Formula  Symmetry  expt.  Functional  Remark  Result
F7LiMgV  Imma, No. 74  -  r2SCAN+U  the magnetic order is undecided  net magnetic moment 0.1 μB per atom
NaMnCrO4  Imma  -  r2SCAN+U  -  largest atomic moment 2.79 μB; magnetisation 0.93 T; lead of parallel spins over the best other order 7.5 meV per magnetic atom
TaMoN2  P63/mmc  -  DFT (PBE)  -  bulk modulus 339 GPa
Ac2CuTcO6  P21/c  -  r2SCAN meta-GGA  -  volume 13 Å³ per atom
BrMoSe  F-43m, No. 216  -  HSE06+D3  -  volume 21 Å³ per atom
Be6CaNi6  I4/mmm, No. 139  -  r2SCAN meta-GGA  -  density 5.45 g/cm³; energy above competing phases 119 meV/atom; cohesive energy 4.37 eV/atom; states at Fermi level 0.40 per eV per atom
RbAg5Te3  P4/mmm  -  r2SCAN+rVV10  -  density 7.26 g/cm³; energy above competing phases 16 meV/atom; cohesive energy 3.00 eV/atom; states at Fermi level 0.08 per eV per atom
IO3  P-1, No. 2  -  r2SCAN+rVV10  -  volume 13 Å³ per atom
ordered K0.5Li0.5MnAs  P4/nmm, No. 129  -  r2SCAN meta-GGA  -  density 3.95 g/cm³; energy above competing phases -23 meV/atom; cohesive energy 3.14 eV/atom
Al2AsCuN4  I-4, No. 82  -  r2SCANh  -  formation energy -0.6 eV per atom
AcClO  P4/nmm, No. 129  density 7.23 g/cm³ (tetragonal)  HSE06 hybrid DFT  -  theoretical least direct gap 5.89 eV; density 7.17 g/cm³
NaAsF4  P21212  -  r2SCAN meta-GGA  -  formation energy -2.5 eV per atom
Fe3Te3Tl  P6_3/m, No. 176  volume 22.84 Å³/atom (diffraction)  DFT (PBE)  -  volume 24 Å³ per atom
O4RbScSi  P6_3, No. 173  -  DD-r2SCANH with spin-orbit coupling  -  excess of the least direct gap over the band gap by DD-r2SCANH 0.05 eV
CdSi2Te  P2221  -  r2SCAN meta-GGA  -  formation energy 0.2 eV per atom
HfPaTe4  P2/m, No. 10  -  r2SCAN+rVV10  -  volume 34 Å³ per atom